r2SCAN+rVV10 run on Sb2O3 (Cc) finished: calculated direct gap Eg^dir = 2.49 eV; vs observed: Sb2O3 (Pccn): band gap 3.32 eV (powder, UV-Vis diffuse reflectance)
at 0 K, r2SCAN run on F3 Pb1 Rb1 (R3c) finished: maximum rij^S = 9.79 pm/V, constant-strain EO figure of merit n³r in the most favorable direction = 42.1 pm/V, maximum ratio of clamped n³r to the dielectric constant in the field direction = 3.52 pm/V
PBE with independent particles and HSE06's gap, where absorption reaches 1 per μm run on Ga1 K1 S2 (I-42d), gap: HSE06, wavelength: 1064, thickness: 500 finished: threshold energy hν for an absorption coefficient of 1 per micron = 3.63 eV
r2SCAN run on Cl6 Te1 Tl2 (Fm-3m) finished: maximum eigenvalue of the hole effective-mass tensor = 2.809 m₀, energy separation to the next band at the valence band maximum = 1.06 eV, average effective mass of the heavier carrier = 2.81 m₀, ⟨m*⟩(heavier carrier)/⟨m*⟩(lighter carrier) = 4.75
HSE06 run on antiperovskite Li3SeF finished: calculated VBM–CBM gap = 5.11 eV
HSE06 run on Li3 N1 O3 W1 (Pmn2_1) finished: calculated VBM–CBM gap = 5.78 eV
r2SCAN+rVV10 run on F6 K1 V1 (R-3) finished: lowest optical phonon frequency = 79 cm-1, wavenumber of the highest vibrational mode at the Brillouin zone center with TO–LO splitting = 763 cm-1, in-phase vibration frequency of K and its periodic replicas = 124 cm-1
PBE, for the best-conducting or the mean polarisation run on Bi1 Sn2 Sr1 (P4/mmm), wavelength: 633, thickness: 10 finished: lowest plasmon energy (best-conducting or mean polarization) = 11.85 eV
r2SCAN run on NaRhF4 (Cmmm) finished: mass density = 4.23 g cm⁻³, E_hull (compound itself excluded from the hull) = 36 meV per atom, E_coh per atom = 3.88 eV atom⁻¹
PBEsol run on Ba1 La1 O9 Rb1 Ti3 (Cm) finished: formation energy from the elements = -3.14 eV atom⁻¹
r2SCAN+rVV10 run on defect chalcopyrite CdIn2Se4 (I-4) finished: calculated Kane energy EP of the lowest direct interband transition = 6.52 eV, calculated offset of the absorption edge above Eg = 0.06 eV
r2SCAN run on ZrSn2S6 (P21/m) finished: magnetic moment = 0.00 Bohr magnetons per atom
the Bethe-Salpeter equation (on r2SCAN's bands) run on Ag1 C2 O6 Rh1 (P-31c) finished: lowest singlet exciton binding energy from the Bethe–Salpeter equation = 1.311 eV, energy of the first bright exciton relative to the lowest singlet exciton = 790 meV, offset above S1 of the lowest singlet exciton that is not optically dark = 790 meV, total oscillator strength of the lowest bright exciton = 0.50 per nm³, lowest bright exciton oscillator strength for optimally polarised light = 0.8 per nm³, exciton singlet–triplet splitting = 480.2 meV
rev-vdW-DF2 run on I1 Te3 Zr2 (P3m1) finished: mass density = 6.33 g cm⁻³, E_hull (compound itself excluded from the hull) = 34 meV per atom, N(EF) = 0.51 per eV per atom
r2SCAN, for the best-conducting or the mean polarisation run on Li2 Mg6 Si3 (Immm) finished: lowest plasmon energy (best-conducting or mean polarization) = 13.53 eV
r2SCAN+rVV10 run on CsPd2Br6Cl3 (P-6m2) finished: magnetic moment = 0.00 Bohr magnetons per atom